[MACE-MPA-0 (machine-learned potential)] dilithium oxide in Pn-3m, No. 224: average volume per atom = 13 A^3/atom [experiment: Li2O (Fm-3m): volume = 8.22 Å³/atom (diffraction)]
[PET-OMAD-S (machine-learned potential)] SnSi7 in Cm, +3% uniaxial strain along [100]: average volume per atom = 22 A^3/atom
[DFT-PBE] Lu4Ni9As5 in R-3m, No. 166: average volume per atom = 15 A^3/atom
[SevenNet-l3i5 (machine-learned potential)] Hf4TiN5 in R-3m, No. 166: average volume per atom = 11 A^3/atom
[EAM (force field)] Co2Ni2Cu4Al7 in P3m1, No. 156: average volume per atom = 15 A^3/atom
[DFT-PBEsol] Fe2GaN3 in Imm2, +1.2% biaxial strain in the (100) plane: average volume per atom = 10 A^3/atom
[DFT (LDA)] wurtzite MgTe in P63mc, started as Cmc21: average volume per atom = 33 A^3/atom [experiment: volume = 32.42 Å³/atom (diffraction)]
[AM05] TiMoCo4 in F-43m: average volume per atom = 12 A^3/atom
[PET-OMat-S (machine-learned potential)] SnGe4S2Se3 in R3m, No. 160, biaxially strained by +2% in the (10-10) plane: average volume per atom = 24 A^3/atom
[rigid-ion Morse (force field)] β-quartz silicon(IV) oxide: average volume per atom = 14 A^3/atom [experiment: volume = 13.23 Å³/atom (diffraction)]
[DFT-PBE] CoAg2Cu in P-6m2, +0.5% biaxial strain in the (0001) plane: average volume per atom = 15 A^3/atom
[PET-OMat-S (machine-learned potential)] PtNi3SiGe3 in Pm, No. 6, biaxially strained by -1.6% in the (001) plane: average volume per atom = 14 A^3/atom
[PET-MAD-S 1.6 (machine-learned potential)] W2AuAl5 in P4/mmm, No. 123, biaxially strained by +1.5% in the (001) plane: average volume per atom = 16 A^3/atom
[bond-order (force field)] wurtzite cadmium(II) selenide in P6_3mc, No. 186, biaxially strained by -1.2% in the (0001) plane: average volume per atom = 27 A^3/atom [experiment: unstrained CdSe (P63mc): volume = 28.05 Å³/atom (diffraction)]
[PBE+D3(BJ)] Ti2P2As3I3 in Cm, No. 8: average volume per atom = 24 A^3/atom
[rigid-ion Morse (force field)] BaCaZr2O6 in Pmm2, No. 25: average volume per atom = 14 A^3/atom
[rigid-ion Morse (force field)] BaCaTi2O6 in R3m (remark: doubtful): average volume per atom = 12 A^3/atom
[DFT-PBEsol] MnFe2 in C2/m, No. 12: average volume per atom = 10 A^3/atom
[PBE+D3(BJ)] WMoS2Se2 in P-6m2, -3% biaxial strain in the (0001) plane: average volume per atom = 18 A^3/atom
[DFT (LDA)] β-indium triiodide, biaxially strained by -3% in the (001) plane: average volume per atom = 38 A^3/atom
[PET-MAD-S 1.6 (machine-learned potential)] Rb2HgBiF6 in Fm-3m, No. 225: average volume per atom = 22 A^3/atom
[DFT-PBEsol] Zr4Fe6AlSb in P-3m1, No. 164, FM state: average volume per atom = 15 A^3/atom
[PET-MAD-S 1.6 (machine-learned potential)] elemental ruthenium, biaxially strained by +0.75% in the (0001) plane: average volume per atom = 14 A^3/atom [experiment: unstrained Ru (P63/mmc): volume = 13.57 Å³/atom (diffraction)]
[PBE+U] BaTa2V2O11 in R-3m, No. 166: average volume per atom = 16 A^3/atom